Computed values

| compound | symmetry | case | functional | result | experiment |
|---|---|---|---|---|---|
| BiNbCl | P3m1 | - | PBE | density of electronic states g(E) within roughly 0.2 eV on either side of the Fermi level 0.564 states/eV per atom; Fermi velocity averaged over the Fermi surface 4.292 10⁵ m/s | - |
| Pt2Pd3 | - | (100) film, about 8 Å thick ({211} on the underlying cubic axes) | WC | density of electronic states g(E) within roughly 0.2 eV on either side of the Fermi level 2.035 states/eV per atom | - |
| WTiC2 (11-20) | R-3m | thickness t = 4.5 Å | LDA | density of electronic states g(E) within roughly 0.2 eV on either side of the Fermi level 0.503 states/eV per atom | - |
| Ti2ZrN3 (10-10) | P-3m1 | thickness t = 5.3 Å | PBEsol | density of electronic states g(E) within roughly 0.2 eV on either side of the Fermi level 0.552 states/eV per atom | - |
| cobalt aluminide | - | (110) film, ca. 10 Å thick, outermost aluminum exchanged for hafnium | r2SCAN+rVV10 | density of electronic states g(E) within roughly 0.2 eV on either side of the Fermi level 0.764 states/eV per atom | - |
| Co | Fm-3m | - | WC | density of electronic states g(E) within roughly 0.2 eV on either side of the Fermi level 1.148 states/eV per atom; Fermi velocity averaged over the Fermi surface 3.737 10⁵ m/s; spin polarisation of the electronic states near the Fermi level -73.30 %; maximum spin magnetic moment on a single atom 1.660 μ_B | Co (cubic close-packed (fcc), nanocrystalline, Fm-3m): ordered moment = 1.8 μB (film, 21.6 nm, for Co, 300 K, SQUID magnetometry) |
| AuO2 | I41/amd | - | r2SCAN | density of electronic states g(E) within roughly 0.2 eV on either side of the Fermi level 0.313 states/eV per atom | - |
| AuGa | Pnma | (001) surface, 12.9 Å film | PBEsol | density of electronic states g(E) within roughly 0.2 eV on either side of the Fermi level 0.336 states/eV per atom | - |